Q: What does r2SCAN give for Ag2AsBiSe4 (space group Imma, #74) (under 1 GPa pressure)?
A: The a is 7.934 angstrom, the unit-cell edge length b is 8.141 angstrom, the lattice parameter c is 11.34 angstrom, the density is 7.395 g/cm3, the average nearest-neighbor distance ⟨d_NN⟩ is 2.804 angstrom and the smallest first-neighbour distance of silver is 2.770 angstrom.

Q: What does PBEsol give for EuO6SrTi2 (space group I-42m, #121) (under 6 GPa pressure)?
A: The a is 5.396 angstrom, the lattice parameter c is 7.781 angstrom, the density is 6.323 g/cm3, the average nearest-neighbor distance ⟨d_NN⟩ is 2.052 angstrom, the smallest first-neighbour distance of strontium is 2.536 angstrom and the maximum first-shell bond length around strontium is 2.939 angstrom.

Task: estimate the r2SCAN result for GeNV3 (space group Cmcm, #63) (biaxial ε_∥ = +1.2%, (001) plane).
Answer: a 3.066 angstrom, unit-cell edge length b 10.15 angstrom, lattice parameter c 7.656 angstrom, density 6.677 g/cm3, average nearest-neighbor distance ⟨d_NN⟩ 2.104 angstrom and smallest first-neighbour distance of vanadium 1.952 angstrom

Task: estimate the r2SCAN result for AgAuBa2In (space group Imm2, #44).
Answer: a 4.836 angstrom, unit-cell edge length b 9.923 angstrom, lattice parameter c 6.483 angstrom, density 7.412 g/cm3, average nearest-neighbor distance ⟨d_NN⟩ 3.144 angstrom and maximum first-shell bond length around silver 2.989 angstrom

Q: What does r2SCAN give for LaGa6Al (space group P4/mmm) (+1% uniaxial strain along [110])?
A: The a is 4.662 angstrom, the lattice parameter c is 7.324 angstrom, the density is 6.095 g/cm3, the average nearest-neighbor distance ⟨d_NN⟩ is 2.652 angstrom, the smallest first-neighbour distance of aluminum is 2.666 angstrom and the maximum first-shell bond length around aluminum is 2.666 angstrom.

Q: What does r2SCAN give for Ba4HfO12RuSn2 (space group R-3m, #166)?
A: The a is 5.905 angstrom, the lattice parameter c is 29.55 angstrom, the density is 7.025 g/cm3 and the average nearest-neighbor distance ⟨d_NN⟩ is 2.189 angstrom.

When BaCd2Ge2Li2 (R-3m) is measured, a = 4.593, c = 26.119 Å (single crystal, 200 K, single-crystal X-ray diffraction).
Q: What does PBEsol give for BaCd2Ge2Li2 (space group R-3m, #166)?
A: The a is 4.551 angstrom, the lattice parameter c is 25.81 angstrom, the density is 5.608 g/cm3, the average nearest-neighbor distance ⟨d_NN⟩ is 2.804 angstrom, the smallest first-neighbour distance of cadmium is 2.688 angstrom and the maximum first-shell bond length around cadmium is 2.799 angstrom.

Task: estimate the r2SCAN result for SnTaTi2 (space group P4_2/mmc, #131) (biaxial ε_∥ = +2%, (001) plane).
Answer: a 5.337 angstrom, lattice parameter c 5.217 angstrom, density 8.838 g/cm3, average nearest-neighbor distance ⟨d_NN⟩ 2.714 angstrom, smallest first-neighbour distance of tantalum 2.608 angstrom and maximum first-shell bond length around tantalum 3.258 angstrom

Q: What does PBEsol give for Sm4SbSe3 (space group I4/mmm) (-3% biaxial strain in the (001) plane)?
A: The a is 5.884 angstrom, the lattice parameter c is 12.13 angstrom, the density is 7.594 g/cm3, the average nearest-neighbor distance ⟨d_NN⟩ is 2.943 angstrom, the smallest first-neighbour distance of selenium is 2.942 angstrom and the maximum first-shell bond length around selenium is 3.032 angstrom.

Q: What does r2SCAN give for GeIr4Si3Zr4 (space group Pm, #6) (uniaxial strain ∥ [100]: -3%)?
A: The a is 6.382 angstrom, the unit-cell edge length b is 4.020 angstrom, the lattice parameter c is 7.489 angstrom, the density is 11.15 g/cm3, the average nearest-neighbor distance ⟨d_NN⟩ is 2.557 angstrom and the smallest first-neighbour distance of germanium is 2.512 angstrom.

Task: estimate the PBEsol result for YMn2SnSi (space group I4mm).
Answer: a 3.937 angstrom, lattice parameter c 11.20 angstrom, density 6.608 g/cm3, average nearest-neighbor distance ⟨d_NN⟩ 2.523 angstrom, smallest first-neighbour distance of silicon 2.335 angstrom and maximum first-shell bond length around silicon 2.335 angstrom

Q: What does r2SCAN give for Sn4SSeTe2 (space group Cmmm)?
A: The a is 8.733 angstrom, the unit-cell edge length b is 12.34 angstrom, the lattice parameter c is 4.356 angstrom, the density is 5.951 g/cm3, the average nearest-neighbor distance ⟨d_NN⟩ is 3.035 angstrom and the smallest first-neighbour distance of tin is 2.953 angstrom.

Task: estimate the r2SCAN result for Cl5CuFr2 (space group P4/mmm, #123) (biaxial ε_∥ = +0.75%, (001) plane).
Answer: a 7.356 angstrom, lattice parameter c 5.128 angstrom, density 4.111 g/cm3, average nearest-neighbor distance ⟨d_NN⟩ 2.668 angstrom, smallest first-neighbour distance of chlorine 2.289 angstrom and maximum first-shell bond length around chlorine 2.564 angstrom

Task: estimate the HSE06 result for IrKS2 (space group P-3m1, #164).
Answer: a 3.672 angstrom, lattice parameter c 6.930 angstrom, density 6.063 g/cm3 and average nearest-neighbor distance ⟨d_NN⟩ 2.590 angstrom

Q: What does HSE06 give for Au3CuO8Rb4 (space group Cm, #8) (under 1.5 GPa pressure)?
A: The a is 9.032 angstrom, the unit-cell edge length b is 11.71 angstrom, the lattice parameter c is 6.532 angstrom, the density is 5.761 g/cm3, the average nearest-neighbor distance ⟨d_NN⟩ is 2.134 angstrom and the smallest first-neighbour distance of rubidium is 2.758 angstrom.

Q: What does HSE06+D3 give for C6H5NO3 (space group P2_1/m, #11) (under 2 GPa pressure)?
A: The a is 6.618 angstrom, the unit-cell edge length b is 5.713 angstrom, the lattice parameter c is 7.646 angstrom, the density is 1.736 g/cm3, the average nearest-neighbor distance ⟨d_NN⟩ is 1.143 angstrom and the smallest first-neighbour distance of carbon is 1.077 angstrom.

Q: What does HSE06 give for Al4As3B2N2P (space group P1, #1) (under 15 GPa pressure)?
A: The a is 5.770 angstrom, the unit-cell edge length b is 5.841 angstrom, the lattice parameter c is 5.841 angstrom, the density is 4.263 g/cm3, the average nearest-neighbor distance ⟨d_NN⟩ is 1.815 angstrom and the smallest first-neighbour distance of boron is 1.514 angstrom.

Experimentally, Na2FeC5N6H4O3 (Pnnm) has a = 6.22 Å (X-ray rotation photographs, on the paper's own axes). Experimentally, unstrained Na2FeC5N6H4O3 (Pnnm) has a density of 1.72 g/cm³ (288 to 298 K).
Task: estimate the PBEsol result for Na2FeC5N6H4O3 (space group Pnnm, #58) (biaxial ε_∥ = -3%, (001) plane).
Answer: a 5.847 angstrom, unit-cell edge length b 11.80 angstrom, lattice parameter c 15.87 angstrom, density 1.806 g/cm3, average nearest-neighbor distance ⟨d_NN⟩ 1.255 angstrom and smallest first-neighbour distance of sodium 2.449 angstrom

Q: What does rVV10 give for Sn2Te3 (space group R-3m) (+3% biaxial strain in the (0001) plane)?
A: The a is 4.485 angstrom, the lattice parameter c is 58.67 angstrom, the density is 6.048 g/cm3, the average nearest-neighbor distance ⟨d_NN⟩ is 3.070 angstrom, the smallest first-neighbour distance of tin is 3.030 angstrom and the maximum first-shell bond length around tin is 3.417 angstrom.

Q: What does r2SCAN give for Ga3MgNi4 (space group R-3m, #166)?
A: The a is 4.105 angstrom, the lattice parameter c is 20.13 angstrom, the density is 7.940 g/cm3 and the average nearest-neighbor distance ⟨d_NN⟩ is 2.450 angstrom.

Task: estimate the r2SCAN+rVV10 result for CrMn2I6 (space group C2/m) (+0.5% biaxial strain in the (001) plane).
Answer: a 7.286 angstrom, unit-cell edge length b 4.073 angstrom, lattice parameter c 20.47 angstrom, density 5.051 g/cm3, average nearest-neighbor distance ⟨d_NN⟩ 2.856 angstrom and smallest first-neighbour distance of manganese 2.893 angstrom

Task: estimate the r2SCAN result for MgTiGa2 (space group P4/mmm).
Answer: a 4.075 angstrom, lattice parameter c 3.896 angstrom, density 5.432 g/cm3 and average nearest-neighbor distance ⟨d_NN⟩ 2.819 angstrom

Task: estimate the r2SCAN+D3(BJ) result for Hf2TiSe4Te2 (space group C2/m).
Answer: a 14.67 angstrom, unit-cell edge length b 3.747 angstrom, lattice parameter c 8.988 angstrom, density 6.878 g/cm3, average nearest-neighbor distance ⟨d_NN⟩ 2.656 angstrom and lattice angle β of the conventional cell 107.4 degrees

Experiment gives unstrained Co2Y (Fd-3m) a = 7.22 Å.
Q: What does PBEsol give for C15 Co2Y (biaxial ε_∥ = +1.6%, (111) plane)?
A: The a is 7.078 angstrom, the density is 7.752 g/cm3, the average nearest-neighbor distance ⟨d_NN⟩ is 2.610 angstrom, the smallest first-neighbour distance of cobalt is 2.475 angstrom, the maximum first-shell bond length around cobalt is 2.530 angstrom and the lattice strain Δd/d_0 of the (111) planes is -1.720 %.